Calculated properties

CdZnO2 (cadmium zinc oxide) (P3m1) was studied in LDA, where its average volume per atom equals 13.4 Å³ per atom.
GaB5N4As2 (P3m1) (at 2 GPa) was studied in GFN1-xTB (tight binding), where its average volume per atom equals 10.5 Å³ per atom.
Within PET-OMAD-S (machine-learned potential), TaVN2 (Pmm2) (-1% uniaxial strain along [100]) is found to have an average volume per atom of 9.5 Å³ per atom.
awaruite (Ni3Fe) was studied in PW91, where its average volume per atom equals 11.1 Å³ per atom. Measurements on Ni3Fe (Pm-3m) find a volume of 11.14 Å³/atom (diffraction).